DFT results

Task: estimate the PBEsol result for cubic Laves phase TaCr2 (+1% strain applied along the [111] axis) (remark: without LO-TO splitting).
Answer: highest phonon wavenumber at q = 0 (without LO–TO splitting) 419 cm^-1

Q: What does PBEsol give for Ta3CrMo2 (P4/mmm) (in the unit cell of Ta3WMo2)?
A: The softest optical mode frequency at q = 0 (negative if unstable) is 62.28 cm^-1.

Q: What does r2SCAN+rVV10 give for ZrGeS3Te (P3m1) (in the unit cell of ZrSnS3Te)?
A: The nearest-neighbor distance averaged over all atoms is 2.592 Å and the ⟨dNN⟩ (Ge site, 6-fold coordination) is 2.523 Å.

Q: What does rev-vdW-DF2 give for CaB2HfO6 (R-3c) (-1.2% isotropic strain within the (0001) plane)?
A: The computed energy gap is 5.09 eV.

Q: What does PBEsol give for zinc monosulfide (R3m)?
A: The volume per atom is 19.2 A^3/atom.
Measurements on ZnS (8-layer polytype, P63mc) find a volume of 19.71 Å³/atom (diffraction).

Q: What does PBEsol give for chalcopyrite CdSnAs2 (I-42d) (-1.5% biaxial strain in the (100) plane, other dimensions held)?
A: The softest optical mode frequency at q = 0 (negative if unstable) is 34.32 cm^-1.

Q: What does r2SCAN give for Hf2N2Se (Immm)?
A: The softest optical mode frequency at q = 0 (negative if unstable) is 54.96 cm^-1, the one-third of the trace of the high-frequency dielectric tensor is 7.466 and the static refractive index n(0) averaged over directions is 2.732.

Q: What does HSE06 give for Cs3Ag2Br (P4/mmm)?
A: The computed minimum vertical band gap is 1.250 eV.

Q: What does PBEsol give for Al2NP (P-4m2) (-2.4% uniaxial strain along [100], other dimensions held) (remark: doubtful)?
A: The λe-ph is 0.295 and the electron mean free path λ (300 K) is 20.81 nm.

Q: What does PBEsol give for MnCo2Zn4 (R-3m) (in the unit cell of MnCo2Al4) (remark: doubtful: the cells may differ in a second way, such as a distortion that only some of them made, so their differences needn't come from the stated change)?
A: The softest optical mode frequency at q = 0 (negative if unstable) is 94.62 cm^-1.

Q: What does CAM-B3LYP give for ScHfTaO6 (P42nm)?
A: The computed minimum vertical band gap is 8.425 eV.

Q: What does HSE06 give for CaLu2AlO (P4/mmm) (in the unit cell of CaY2AlO)?
A: The density of states within about 0.2 eV of the Fermi energy is 0.444 states/eV per atom.